Calculated properties

HSE06@PBE run on cubic O4 Si1 Zr1 (110) (space group No. 216), 8.8 Å film finished: computed bandgap = 2.8 eV [experiment: bulk O4 Si1 Zr1 (I41/amd): band gap = 7.1 eV (estimate from synchrotron-excited luminescence spectra)]
r2SCAN meta-GGA run on trigonal Al1 As2 In2 Sb1 (11-20) (space group No. 156), 8.6 Å film finished: computed bandgap = 1.2 eV
PBE0@PBE run on rock-salt ZnO finished: computed bandgap = 3.2 eV [experiment: ZnO (P63mc): band gap = 3.2 eV (300 K)]
HSE06 hybrid DFT run on TiVP2Te6 (space group C2), sheet, 1 layer finished: computed bandgap = 0.0 eV
PW91 run on 3R-MoSSe (space group No. 160) finished: computed bandgap = 0.7 eV [experiment: MoSSe (P3m1): optical gap = 1.68 eV (film, 1 layer, photoluminescence)]
DFT (PBEsol) run on hexagonal Hf1 N1 (space group No. 186) finished: computed bandgap = 0.0 eV [experiment: Hf1 N1 (Fm-3m): band gap = 0 eV (a metal, no gap)]
HSE06@PBE run on trigonal Al1 Ga1 N2 (11-20) (space group No. 156), 9.4 Å film finished: computed bandgap = 3.6 eV
HSE06@PBE run on monoclinic Ge1 Si3 (100) (space group No. 12), 19.0 Å film, hydrogen-capped finished: computed bandgap = 1.4 eV
HSE06@PBE run on monoclinic Ge1 Se2 Sn1 (space group No. 11), two-dimensional (2D) nanosheet, 1 layer finished: computed bandgap = 1.3 eV
PBE+D3(BJ) run on rhombohedral As3 In5 Sb2 (11-20) (space group No. 160), 8.9 Å film finished: computed bandgap = 0.8 eV [experiment: InAs0.6Sb0.4 (random alloy without CuPt ordering, F-43m): band gap = 0.12 eV (film, 13 K, photoluminescence)]
DFT-LDA run on orthorhombic C1 Te2 Ti2 (space group No. 69) finished: computed bandgap = 0.0 eV
DFT-LDA run on Ga5P2As3 (space group Imm2) finished: computed bandgap = 0.8 eV [experiment: GaAs0.6P0.4 (alloy, F-43m): band gap = 1.91 eV (300 K)]